DFT results

When CsBr (space group P63/mmc, No. 194) (started as P63/mmc) is calculated with QSGW, the calculated energy gap is 7.29 eV. In experiments on CsBr (Pm-3m), the band gap is 7.3 eV.
We ran hybrid DFT (HSE06) on Th2N2Se (space group P-3m1, No. 164) (-2% uniaxial strain along [1-100]) and found that its calculated direct gap Eg,dir is 2.450 eV.
When CsKSe6At2 (space group R3) is calculated with AK13, the calculated energy gap is 1.60 eV.
When CoMnCr4Se8 (space group F-43m, No. 216) is calculated with DFT (PBEsol) (remark: not the ground state), the N(E) within ~0.4 eV of EF is 0.569 states/eV per atom, the spin polarization ratio near the Fermi energy is -14.97 % and the maximum local spin moment is 3.927 Bohr magnetons.
When chalcopyrite ZnSnAs2 is calculated with GW (G0W0 from HSE06), the calculated direct gap Eg,dir is 0.775 eV. In the lab, ZnSnAs2 (I-42d) shows a band gap of 0.7 eV (polycrystal, thermal gap from Arrhenius slope of high-temperature conductivity).
We ran PET-OMAD-S (machine-learned potential) on Sc6GaN7 (space group I4/mmm, No. 139) and found that its C44 is 162.2 GPa, its ν_VRH is 0.181, its longitudinal sound speed in the polycrystalline material is 9.181 km/s, its transverse sound velocity vt of the polycrystalline aggregate is 5.732 km/s and its Debye temperature from elastic constants is 847.0 K.
When B4P3Sb (space group Amm2, No. 38) is calculated with DFT (PBEsol), the ΔEf is -0.12 eV atom⁻¹.
We ran MACE-MPA-0 (machine-learned potential) on Ba2HfZrP4 (space group P2/m, No. 10) and found that its bulk modulus is 71 GPa.
When Al3N2As (space group P3m1, No. 156) is calculated with MS2, the N(E) within ~0.2 eV of EF is 0.169 states/eV per atom.
We ran hybrid DFT (HSE06) on BaCu2Se2 (space group P-3m1, No. 164) (on the lattice of SrCu2Se2) (remark: without LO-TO splitting) and found that its highest Γ-point phonon frequency is 204 1/cm.
We ran SCAN on Ag2Al2Se2TeS (space group P1, No. 1) and found that its calculated direct gap Eg,dir is 1.729 eV.
When SrMgSi4 (space group P6/mmm, No. 191) is calculated with DFT (r2SCAN), the N(E) within ~0.2 eV of EF is 0.444 states/eV per atom, the direction-averaged ωp is 6.524 eV, the intraband plasma energy for polarisation parallel to the basal plane is 7.395 eV, the Drude plasma frequency for light polarized along c is 4.282 eV, the orientation-averaged ρλ product is 10.67 10⁻¹⁶ Ω m² and the (ρλ)_ab is 8.533 10⁻¹⁶ Ω m².
When RbSnInCl6 (space group P312) is calculated with hybrid DFT (HSE06), the me* is 1.07 m_0.
We ran rSCAN on Tl4SbBi3 (space group P-43m, No. 215) (on the lattice of In4SbBi3) and found that its N(E) within ~0.2 eV of EF is 0.136 states/eV per atom.
When HfSiC2 (space group P3m1, No. 156) (-1% uniaxial strain along [0001]) is calculated with PBEsol+SOC, the calculated energy gap is 1.26 eV.
We ran DFT (r2SCAN) on CoPdNi4 (space group P3m1) (+2.4% uniaxial strain along [11-20]) and found that its min. optical phonon freq. at Γ (imag. as negative) is 61.40 1/cm.
When Al7As5Sb2 (space group R3m, No. 160) (at 3 GPa) is calculated with hybrid DFT (HSE06), the average volume per atom is 23.7 Å^3/atom.
We ran hybrid DFT (HSE06) on MnCo2Al (space group Fm-3m, No. 225) (+0.8% biaxial strain in the (001) plane) (remark: doubtful; without LO-TO splitting) and found that its highest Γ-point phonon frequency is 288 1/cm.
We ran hybrid DFT (HSE06) on Mn3ZnC (space group Pm-3m, No. 221) (+1.2% biaxial strain in the (110) plane) (remark: without LO-TO splitting) and found that its highest Γ-point phonon frequency is 621 1/cm.
We ran DFT (PBEsol) on La2CP3 (space group Imm2, No. 44) and found that its ΔEf is -0.69 eV atom⁻¹.
We ran AM05 on HfW2Si6 (space group C222) and found that its ΔEf is -0.50 eV atom⁻¹.
We ran hybrid DFT (HSE06) on Hf3ZrCN3 (space group Pmmm) and found that its bulk modulus is 273 GPa.
We ran PET-OMAD-S (machine-learned potential) on BeAg2GeTe3Se (space group P1, No. 1) (+3% biaxial strain in the (001) plane) (remark: without LO-TO splitting) and found that its highest Γ-point phonon frequency is 462 1/cm.
When LiZrPtGa (space group F-43m, No. 216) (+4.5% biaxial strain in the (001) plane, other dimensions held) is calculated with hybrid DFT (HSE06), the calculated energy gap is 1.46 eV.
We ran DFT (PBEsol) on Cd5ZnS4Se2 (space group P3m1, No. 156) (remark: without LO-TO splitting) and found that its highest Γ-point phonon frequency is 316 1/cm.
When Mn6InGaC2 (space group Fm-3m, No. 225) (-2% uniaxial strain along [001]) is calculated with DFT (PBEsol), the average volume per atom is 10.9 Å^3/atom.
We ran DFT (PBEsol) on Ca2CN2I2 (space group C2/m, No. 12) and found that its min. optical phonon freq. at Γ (imag. as negative) is 50.76 1/cm, its directionally averaged lattice thermal conductivity κL at room temperature is 2.574 W m-1 K-1, its orientation-averaged phonon thermal conductivity at room temperature for isotopically pure material is 2.576 W m-1 K-1, its direction-averaged optical dielectric constant is 3.710 and its polarization-averaged long-wavelength refractive index is 1.926.
When TiHf3SSe7 (space group P3m1) is calculated with LDA (VWN), the N(E) within ~0.4 eV of EF is 0.213 states/eV per atom.
When MgTe (space group R3m, No. 160) is calculated with DFT (r2SCAN) (remark: doubtful: two programs disagree under PBEsol; without LO-TO splitting), the highest Γ-point phonon frequency is 272 1/cm.
We ran DFT (r2SCAN) on AgHg2InS4 (space group I-42m) and found that its crystal density is 6.166 g/cm^3, its mean nearest-neighbor separation is 2.513 Å, its a is 5.910 Å, its lattice constant c is 11.60 Å and its mean Hg-site bond distance (CN = 4) is 2.570 Å.
When Cs3TlF4 (space group R3m) (-1% biaxial strain in the (0001) plane) is calculated with RS-DDH, the calculated direct gap Eg,dir is 7.487 eV.
When COS (space group R3m) is calculated with optPBE-vdW, the calculated energy gap is 4.63 eV.